DFT results

When ScMnH8 (space group P-42m) is calculated with r²SCAN, the volume is 6.5 Å³/atom.
We ran r2SCAN+rVV10 on Cr4C2SCl2 (space group P6_3/mmc) and found that its volume is 13.2 Å³/atom.
When Na2TlGaS4 (space group I-4) is calculated with r²SCAN, the volume is 25.3 Å³/atom.
We ran r²SCAN on Er3ReSi2 (space group P6_3/mcm) and found that its volume is 23.1 Å³/atom.
We ran r2SCAN+rVV10 on copper selenate (CuSeO4) (space group P2_1/m) and found that its volume is 11.9 Å³/atom.
When TaFeB (space group P-62m) (spin-unpolarized) is calculated with PBE, the volume is 10.9 Å³/atom.
When W4MoGaB2 (space group I4/mcm) is calculated with r²SCAN, the volume is 12.8 Å³/atom.
When Te11Cl2 (space group C2) is calculated with r2SCAN+D3, the volume is 33.8 Å³/atom.
We ran r2SCAN+U on AgFeF4 (space group Cmcm) and found that its volume is 13.8 Å³/atom.
Experimentally, Sc3InB (Pm-3m) has a volume of 18.96 Å³/atom (diffraction). When antiperovskite Sc3InB (space group Pm-3m) is calculated with r²SCAN, the volume is 20.5 Å³/atom.
When La2Pt2Cd (space group P4/mbm) is calculated with r²SCAN, the volume is 24.7 Å³/atom.
We ran r²SCAN on KNbWO6 (space group P3) (no spin) and found that its volume is 15.6 Å³/atom.
We ran r2SCANh on SrPb2TeO6 (space group Fm-3m) and found that its volume is 15.2 Å³/atom.
In the lab, Cs2HgCl4 (Pnma) shows a volume of 35.76 Å³/atom (295 K, diffraction). When Cs2HgCl4 (space group Ama2) is calculated with r2SCAN+rVV10, the volume is 35.9 Å³/atom.
We ran r2SCAN+rVV10 on Cs2Ge2I3Br3 (space group R3m) and found that its volume is 38.8 Å³/atom.
We ran HSE06 on YTOS (Y2Ti2O5S2) (space group I4/mmm) and found that its volume is 14.7 Å³/atom.
We ran HSE06+D3 on PdAs2O6 (space group P-31m) and found that its volume is 10.3 Å³/atom.
We ran r²SCAN on Li6BBiN2 (space group P1) and found that its volume is 13.7 Å³/atom.
We ran r²SCAN on Be6B2O9 (space group P2_1) and found that its volume is 6.9 Å³/atom.
When CaSi6 (space group Cmcm) is calculated with r²SCAN, the volume is 18.6 Å³/atom.
When ZrTiB4 (space group P6/mmm) is calculated with r²SCAN, the volume is 9.4 Å³/atom.
When SrSnN2 (space group R-3m) is calculated with PBE0, the volume is 14.2 Å³/atom.
When LiTaOF4 (space group P4/n) is calculated with r2SCAN+rVV10, the volume is 12.6 Å³/atom.
We ran r2SCAN+U+rVV10 on WTcBr6 (space group P-31m) and found that its volume is 28.5 Å³/atom.